Computed values

Formula; Symmetry; Method; Polycrystalline transverse sound velocity [km s⁻¹]; θ_D from elastic constants [K]; lab value
hcp Au; P6_3/mmc; r²SCAN; 1.135; 147.5; "Au (Fm-3m): Debye temperature = 165 K (compiled low-temperature limit); Au (phase not stated): transverse speed of sound = 1200 m/s (from measured elastic properties)"
Al2GaP2As; I-4m2; GGA-PBEsol; 3.652; 437.4; -